Computed values

Crystal; Space group; Case; Method; Remark; Calculated band gap [eV]; measured
Ba₂HgB₂O₆; R-3m, rhombohedral; under 8 GPa pressure; HSE06@PBE; -; 3.51; -
mercury gallium sulfide (HgGa₂S₄); Aem2, orthorhombic; -; PBEsol; -; 1.02; HgGa2S4 (I-4): band gap 2.84 eV (300 K, same data interpreted as direct gap, unpolarized, optical measurements)
cubic zinc monosulfide; -; +2.4% uniaxial deformation along [111]; HSE06; -; 3.02; unstrained ZnS (zincblende, F-43m): band gap 3.68 eV (300 K)
Ti₄TaNb₂Al₉; Pmmm, orthorhombic; -; PBEsol; -; 0.00; -
Be2SnSiN4; I-4; -; HSE06@PBE; -; 4.49; -
HgCd3S3Se; P3m1; on the lattice of HgZn3S3Se; HSE06; -; 1.65; -
ordered In₀.₅Ga₀.₅S; P6₃mc, hexagonal; -; PBE+D3; -; 0.93; -
ReSTe; F-43m; +4.5% shear strain between [001] and [110]; HSE06; doubtful: the step to a band edge, which was taken from another method's bands, may not hold here; 0.27; -
brannerite-type zinc metavanadate; -; -; r2SCAN; -; 2.46; band gap 2.09 eV (powder, diffuse reflectance)
LaYO3; P3m1; +1.5% uniaxial strain along [0001]; GW (G₀W₀@PBE); -; 5.72; -
ordered In₀.₂₅Al₀.₅Ga₀.₂₅P₀.₇₅Sb₀.₂₅; P1, triclinic; -; PBEsol; -; 0.66; -
ordered W₀.₂₅Mo₀.₇₅N; P2/m, monoclinic; -1.2% (010) biaxial strain; r2SCAN; -; 0.00; -
Li₄BaN₂; I4₁/amd, tetragonal; -; SCAN; -; 1.00; -
Ta₃Nb₃CN₂; P3m1, trigonal; -2.25% (0001) biaxial strain; r2SCAN; -; 0.00; -
K2Zn6O7; P42/mnm; -1.5% biaxial strain in the (100) plane; PBEsol; -; 0.77; -
face-centered cubic elemental tantalum; -; -; WC+SOC; -; 0.00; Ta (Im-3m): band gap 0 eV (a metal, no gap)
marcasite-type iron diselenide; -; -1.5% uniaxial deformation along [001]; GW (G₀W₀@PBE); doubtful: the step to a band edge, which was taken from another method's bands, may not hold here; 0.57; unstrained FeSe2 (orthorhombic, Pnnm): band gap 1.0 eV
ordered In₀.₇₅Al₀.₂₅P; P-4m2, tetragonal; lattice parameters set to Ga₃AlP₄ values; HSE06@PBE; -; 1.96; In0.75Al0.25P (alloy, P63mc): band gap 2.05 eV (nanostructure, 300 K, cathodoluminescence)
Sn₂S₃O₁₂; R-3, rhombohedral; -1% (0001) biaxial strain; rev-vdW-DF2; -; 2.80; -
ordered Na₀.₅Li₀.₅BO₂; I-4, tetragonal; under 4.5 GPa pressure; PBE; -; 7.01; -
indium monoantimonide-I; -; -1.5% (001) biaxial strain; HSE06; doubtful: the result may owe much to the strain of another method's geometry; 0.16; unstrained InSb (ZnS type, F-43m): band gap 0.17 eV (298 K)
stannite-type copper zinc tin selenide; -; -; HSE03; -; 0.43; Cu2ZnSnSe4 (kesterite, I-4): band gap 1.0 eV (approximate value)
rock-salt caesium bromide; -; -; GW (G₀W₀@PBE); -; 6.74; CsBr (CsCl type, Pm-3m): band gap 7.3 eV (mostly low-temperature values)
Hf₅Al₂C₃; R-3m, rhombohedral; -; rSCAN; -; 0.00; -
ordered Ba₀.₅Ca₀.₅Sb₂O₆; P-31m, trigonal; -; HSE06@PBE; -; 4.67; -
LiAgF4; P21/c; +1.5% uniaxial strain along [100]; PBE0@PBE; -; 4.52; -
ZrSi₂O₆; C222, orthorhombic; +1.2% (001) biaxial strain; PBE0@PBE; -; 7.53; -
zinc chromite (ZnCr₂O₄); Fd-3m, cubic; under biaxial strain of +2.4% in the (001) plane, other dimensions fixed; PBEsol; not the ground state; 0.88; -
ordered AgCl₀.₅Br₀.₅; R-3m, rhombohedral; +1.5% (0001) biaxial strain; PBE0@PBE; -; 2.83; -
InBN₂; P3m1, trigonal; -; PBE0; -; 2.62; -
Cs₂ScInI₆; Fm-3m, cubic; -; HSE06; -; 2.88; -
WO3; Pm-3m; +0.8% biaxial strain in the (110) plane; PBE; -; 0.67; unstrained WO3 (phase not stated): band gap 2.8 eV (indirect, approximate)